Calculated properties

Q: What does GGA-PBEsol give for Zn2Cu (P4/nmm) (-2.4% (001) biaxial strain)?
A: The volume is 12.9 Å^3/atom.

Task: estimate the r²SCAN result for V5Ga (Cmmm).
Answer: volume 13.4 Å^3/atom

Task: estimate the GGA-PBEsol result for InGa2N2As (Imm2) (+0.75% (001) biaxial strain).
Answer: volume 16.0 Å^3/atom

Q: What does HISS give for CsBaBr3 (Pnma)?
A: The volume is 41.8 Å^3/atom.

Task: estimate the GGA-PBEsol result for AgScSiSe4 (I-4).
Answer: volume 24.8 Å^3/atom

Task: estimate the MACE-MPA-0 (machine-learned potential) result for Zr2P (P4/nmm).
Answer: volume 18.1 Å^3/atom

Task: estimate the r²SCAN result for ordered In0.25Al0.25Ga0.5P0.75As0.25 (Pm).
Answer: volume 22.2 Å^3/atom

Q: What does PET-OMat-S (machine-learned potential) give for Y2AgSn (Fm-3m)?
A: The volume is 25.3 Å^3/atom.

Task: estimate the MACE-MPA-0+D3(BJ) (machine-learned potential) result for Sr2La2O2S3 (C2/m).
Answer: volume 24.3 Å^3/atom

Task: estimate the HSE result for Rb2TaMnF6 (Fm-3m).
Answer: volume 16.2 Å^3/atom

Task: estimate the r2SCAN-L result for CsCaN3O6 (R3).
Answer: volume 15.2 Å^3/atom

Q: What does PET-OMat-S (machine-learned potential) give for NiPt2Fe (P4/mmm)?
A: The volume is 13.7 Å^3/atom.

Q: What does rigid-ion Morse (force field) give for ordered Sr0.5Ca0.5Sc2O4 (F-43m)?
A: The volume is 14.0 Å^3/atom.

Q: What does DFT-LDA give for Sn2PbGeSe2Te2 (Pm)?
A: The volume is 27.2 Å^3/atom.

Q: What does r2SCAN+SOC give for SrZrPt2Zn2 (P-3m1)?
A: The volume is 20.6 Å^3/atom.

Task: estimate the GGA-PBEsol result for Pb5SnS5Te (P3m1).
Answer: volume 27.1 Å^3/atom

Task: estimate the GGA-PBEsol result for Cd6STe5 (P-3m1).
Answer: volume 25.7 Å^3/atom

Task: estimate the GGA-PBEsol result for LiScIrP (F-43m).
Answer: volume 13.7 Å^3/atom

Q: What does MACE-MPA-0+D3(BJ) (machine-learned potential) give for ordered AlP0.625Sb0.375 (Pm)?
A: The volume is 23.0 Å^3/atom.

Q: What does AM05 give for InSnSb2 (Cmmm)?
A: The volume is 28.0 Å^3/atom.

Task: estimate the MACE-MPA-0 (machine-learned potential) result for Cs3PS3 (R3m) (+1.5% [1-100] uniaxial strain).
Answer: volume 36.1 Å^3/atom

Task: estimate the GFN1-xTB (tight binding) result for HfIn3N4 (Pm-3m) (+0.8% biaxial strain in the (110) plane).
Answer: volume 14.7 Å^3/atom

Q: What does Tersoff (force field) give for GeSi2 (P-3m1) (+0.5% (0001) biaxial strain)?
A: The volume is 21.0 Å^3/atom.

Q: What does r2SCAN+D3(BJ) give for CsO4Br (I41/amd)?
A: The volume is 19.7 Å^3/atom.
When it is measured, the volume is 20.42 Å³/atom (diffraction).